Calculations on Rh1 Si1 U1 [Pnma, orthorhombic] with r2SCAN meta-GGA yield a ΔHf of -0.80 eV atom⁻¹.
Calculations on Ba3 Bi2 O12 Si3 [P-1, triclinic] with HSEsol yield a computed energy gap of 4.33 eV.
Calculations on B2 Cs1 Nb1 O6 [Pmn2_1, orthorhombic] with r2SCAN meta-GGA yield a ΔHf of -2.71 eV atom⁻¹.
Calculations on F4 K1 Mo1 [C2/c, monoclinic] with r2SCAN meta-GGA yield a volumetric mass density of 3.62 g/cm3, a ΔE vs. competing phases of 31 meV per atom and a cohesive energy (E_coh) of 4.45 eV atom⁻¹.
With r2SCAN meta-GGA, we obtain for Cs3AsF6 [C2/m] a ΔHf of -2.63 eV atom⁻¹.
With r2SCAN meta-GGA, we obtain for Cd4 Na1 P3 [R-3m, rhombohedral] an average volume per atom of 22.8 A^3/atom.
Calculations on Cl6 Ni1 V1 [R-3, rhombohedral] with r2SCAN+rVV10 yield a volumetric mass density of 3.35 g/cm3, a ΔE vs. competing phases of 75 meV per atom and a cohesive energy (E_coh) of 3.48 eV atom⁻¹.
Calculations on Be1 Co2 Fe1 [P4/mmm, tetragonal] with r2SCAN meta-GGA yield a ΔHf of -0.16 eV atom⁻¹.
Calculations on Ge2 Mg1 O6 Pb1 [C2/m, monoclinic] with r2SCAN+rVV10 yield an average volume per atom of 13.0 A^3/atom.
Calculations on As2 F2 Ge1 O4 [P1, triclinic] with DFT (PBE) yield a ΔHf of -1.62 eV atom⁻¹.
With r2SCAN meta-GGA, we obtain for Ir1 Pt1 Si2 Th1 [P4/nmm, tetragonal] a ΔHf of -1.15 eV atom⁻¹.
Calculations on cubic double perovskite cesium silver antimony iodide (without spin polarization) with r2SCAN meta-GGA yield a ΔHf of -0.96 eV atom⁻¹.
With r2SCAN meta-GGA, we obtain for Pb2 Rh1 [I4/mcm, tetragonal] an average volume per atom of 22.2 A^3/atom. In the lab, Pb2 Rh1 (I4/mcm) shows a volume of 21.64 Å³/atom (diffraction).
With HSE06 hybrid DFT, we obtain for Cs4Sn3I12 [Im-3m] a computed energy gap of 0.00 eV.
Calculations on ellisite (Tl3AsS3) with r2SCAN+rVV10 yield a ΔHf of -0.30 eV atom⁻¹.
Calculations on Mn2Cu3Si [P63/mmc] with r2SCAN meta-GGA yield a volumetric mass density of 7.09 g/cm3, a ΔE vs. competing phases of -10 meV per atom, a cohesive energy (E_coh) of 3.99 eV atom⁻¹ and an electronic DOS g(EF) of 0.36 per eV per atom.